DFT results

According to GGA-PBE, VMnO3 (R32, no. 155) has a computed E_gap of 0.0 eV.

At the PET-OMat-S (machine-learned potential) level, RbPb2AsBr2 (P-6m2, no. 187) shows a G_VRH of 10.46 GPa, a modulus of elasticity (Hill average) of 27.51 GPa, an elastic tensor component C11 of 35.40 GPa, an elastic tensor component C12 of 21.15 GPa, an elastic tensor component C13 of 15.66 GPa and an elastic tensor component C33 of 48.55 GPa.

At the GGA-PBE level, strontium sulphide (Fm-3m, no. 225) (on the lattice of SrSe) shows a polycrystalline Poisson's ratio ν (Hill average) of 0.161, a polycrystalline P-wave velocity of 4.396 km/s, a transverse elastic wave velocity in the polycrystal of 2.795 km/s and a Θ_D (elastic) of 289.9 K.

According to WC, Cd4SSeTe2 (P3m1, no. 156) (P3m1 order with 30% unlike pairs) (remark: doubtful: it includes the strain energy of another functional's geometry) has a total energy with respect to the P3m1 configuration with 20% unlike-atom pairs of 1.283 meV atom⁻¹.

At the LDA level, Cd3In2GeO8 (Cm, no. 8) shows a lattice parameter a of 17.99 angstrom, a length of lattice vector b of 3.356 angstrom, a c-axis length of 6.141 angstrom, a ρ of 6.923 g/cm^3, a nearest-neighbor distance averaged over all atoms of 2.021 angstrom and an angle between the a and c axes of the conventional cell of 96.83 degrees.

At the GGA-PBEsol level, NbMoN2 (P-3m1, no. 164) (+3% biaxial strain in the (11-20) plane, other dimensions held) shows a DOS near E_F (about ±0.2 eV) of 0.435 states/eV per atom, a strain-induced change in total energy of 46.86 meV atom⁻¹ and a ⟨σ_∥⟩ (tension positive) of 23.11 GPa.

According to MACE-MPA-0+D3(BJ) (machine-learned potential), GaScO3 (R-3, no. 148) has an atomic volume of 11 Å^3/atom.

At the GLLB-SC level, Zn2SSe (P-4m2, no. 115) (+0.75% biaxial strain in the (110) plane) shows an average electron effective mass of 0.15 m_0.

According to PBE0, sulvanite-type copper tantalum selenide (+2.4% uniaxial strain along [111]) has a computed lowest direct band-gap energy E_dir of 3.714 eV.

At the rev-vdW-DF2 level, PbMgS2 (P-6m2, no. 187) shows an atomic volume of 30 Å^3/atom.

At the PBE+U level, Sr4LaV5O15 (C2/m, no. 12) shows a lattice parameter a of 16.51 angstrom, a length of lattice vector b of 5.591 angstrom, a c-axis length of 6.791 angstrom and an angle between the a and c axes of the conventional cell of 105.2 degrees.

At the GGA-PBEsol level, copper(I) chromite (C2/m, no. 12) shows a shortest Cu–X distance (X in the first shell) of 1.839 angstrom and a maximum distance from Cu to its first-shell neighbors of 1.839 angstrom.

At the GGA-PBEsol level, niobium mononitride (P63mc, no. 186) shows a formation enthalpy of -1.1 eV atom⁻¹. In the lab, NbN (phase not stated) shows a formation enthalpy of -59 kcal/mol, or -1.28 eV/atom (298 K).

According to RPBE, rock-salt hafnium mononitride (-3% uniaxial strain along [001], other dimensions held) (remark: without LO-TO splitting) has a highest Γ-point phonon frequency of 548 1/cm.

According to MACE-MPA-0 (machine-learned potential), PbSnSSe (R3m, no. 160) has an atomic volume of 28 Å^3/atom.

At the optB88-vdW level, Sb2Sr2CdFe2O8 (I4/mmm, no. 139) shows a largest on-site spin moment of 2.349 μB.

According to r²SCAN, Ru3Ir (Pmm2, no. 25) (-0.75% biaxial strain in the (010) plane) has a computed E_gap of 0.0 eV.

At the SevenNet-0+D3(BJ) (machine-learned potential) level, In4GaAl2P7 (R3m) shows an elastic tensor component C44 of 22.54 GPa.

According to PBEsol+D3, Ga2Al3Sb5 (Cm) (-3% biaxial strain in the (001) plane) has a directionally averaged hole effective mass (harmonic mean) of 0.114 m_0.

At the vdW-DF-C09 level, VMoS5 (I4mm) shows an atomic volume of 30 Å^3/atom.

At the GGA-PBE level, Co3NiSi8 (R-3m, no. 166) (+2% biaxial strain in the (0001) plane) shows a lattice parameter a of 3.870 angstrom, a c-axis length of 36.76 angstrom, a ρ of 4.809 g/cm^3, a nearest-neighbor distance averaged over all atoms of 2.310 angstrom, a shortest Si–X distance (X in the first shell) of 2.277 angstrom and a maximum distance from Si to its first-shell neighbors of 2.750 angstrom.

At the PET-OMat-S (machine-learned potential) level, CaCu5-type LaCo5 (+0.8% biaxial strain in the (11-20) plane) shows an atomic volume of 15 Å^3/atom. In the lab, unstrained LaCo5 (P6/mmm) shows a volume of 14.96 Å³/atom (diffraction).

At the HSE level, vacancy-ordered double perovskite Cs2PdI6 (-1% uniaxial strain along [110]) shows a computed E_gap of 0.4 eV.

According to r²SCAN, Sn2Si5C2Ge5 (R3m, no. 160) (-2% uniaxial strain along [0001]) has a DOS near E_F (about ±0.4 eV) of 0.090 states/eV per atom.